## Mg₅Sr₂Zn₁₂ (R3̄m)
DFT-r2SCAN results
energy width ΔE of the hyperbolic window: 0.00 eV
average imaginary part of the interband relative permittivity (800–2500 nm): 69

## BaZn2Sn2 (P4/nmm)
DFT-r2SCAN results
σ_abs/V for a small spherical nanoparticle in water at λ = 400–700 nm: 11 μm²/μm³
σ_abs/V for a small spherical nanoparticle in water at λ = 700–1350 nm: 6.1 μm²/μm³

## C₇H₅Br₂O₂Re (P2₁/m)
r2SCAN+rVV10 results
volume: 13.4 Å3/atom
expt.: volume = 14.30 Å³/atom (296 K, diffraction)

## Ac₂K₃O₆Pu (C2/m)
r2SCAN+U results
distance to the convex hull: 11 meV atom⁻¹
D_calc: 6.55 g cm⁻³

## Al₂CrIr₂NiZr₂ (P4̄m2)
DFT-r2SCAN results
Zr-4d N(E_F) per eV per Zr atom: 0.16
Cr-3d N(E_F) per eV per Cr atom: 0.19
Ni-3d N(E_F) per eV per Ni atom: 0.47
Ir-5d N(E_F) per eV per Ir atom: 0.14
Al-3p N(E_F) per eV per Al atom: 0.11

## ScTiCu4Al2 (P4/mmm)
DFT-r2SCAN results
real part of the relative permittivity at 633 nm: -0.51
ε_2 at 633 nm: 13

## B₂BeCr₂ (P4/mbm)
DFT-r2SCAN results
NN B–B separation: 1.74 Å
first-neighbor distance r(Be–B): 2.12 Å
first-neighbor distance r(Cr–B): 2.13 Å

## Bi₂CaS₄ (Pnma)
r2SCAN shifted to the HSE06 gap with spin–orbit coupling results
refractive index n along [100] at λ = 589 nm: 3.87
refractive index n_b at 589 nm: 3.70
refractive index n_c at 589 nm: 3.67

## Ni4Pd4Cu5 (I4/m)
DFT-r2SCAN results
maximum ρλ over the transport axes: 14.7 ×10⁻¹⁶ Ω m²
charge-current spin polarization P_j: 68 %

## Hg₄Ni (Im3̄m)
DFT-r2SCAN results
CIE 1976 lightness: 80
colour parameter a*: 3
CIE b*: 1
CIELAB chroma C*: 3

## CoRuScTa (P4mm)
r2SCAN with spin–orbit coupling results
m_L(Co) with spins along the a direction: 0.062 Bohr magnetons
m_L(Ru) with spins along the a direction: 0.003 Bohr magnetons

## FePt₄Zn₃ (Pmma)
DFT-r2SCAN results
saturation magnetic polarisation J_s: 0.39 T
spin polarization at E_F: -23 %